Computed values

According to PBE+D3, a nanosheet of Sn2GeSe6 (C2/m) (3 layers thick) has an ionization energy of 5.77 eV.
According to LDA, a (010) slab of ZnGeN2 (P2_1/c) (6.4 Å thick film) has a conduction band minimum below the vacuum level of 4.51 eV.
Measurements on BiOBr (P4/nmm) find a volume of 20.64 Å³/atom (diffraction). At the SevenNet-l3i5+D3(BJ) (machine-learned potential) level, tetragonal BiOBr shows a V/N of 20.7 Å3/atom.
According to GGA-PBEsol, a (100) slab of GeSc2Se2Te2 (Imm2) (5.6 Å thick film) has a conduction band minimum below the vacuum level of 4.19 eV.
At the WC level, a (110) slab of B1 LuS (5.6 Å thick film) (remark: doubtful) shows a density of states N(E) averaged over approximately EF ± 0.2 eV of 0.621 states/eV per atom.
According to GGA-PBE, VHfSi2Ge2 (F222) has a density of states N(E) averaged over approximately EF ± 0.4 eV of 0.352 states/eV per atom.
At the LDA level, a (10-10)-cut slab of CuSn (t ≈ 11 Å, outermost Sn atoms replaced with Pd) shows a work function φ of 4.41 eV.
According to GGA-PBE, the (110) surface of Ta2CuAl (Pmmm) (4.6 Å film) has a surface energy per unit area of 1.98 J m⁻².